Computed values

compound & symmetry & system & method & result & expt. \\
\hline
ordered SnTe$_{0.25}$S$_{1.75}$ & P3m1, no. 156 & biaxial ε$_∥$ = +1.5%, (0001) plane & r2SCAN+D3(BJ) & strain normal to the (0001) plane -1.362 % & - \\
C2H12B2N2 & P21/c & - & r2SCAN+D3(BJ) & volume 7.2 Å³/atom & volume = 7.55 Å³/atom (100 K, diffraction) \\
Ag$_2$K$_2$Se$_4$Ti & C222, no. 21 & - & DFT-PBEsol & volume 26.7 Å³/atom & - \\
ordered Al$_{0.5}$Ga$_{1.5}$Te$_3$ & R-3, no. 148 & - & DFT-PBEsol & formation energy -0.16 eV/atom & - \\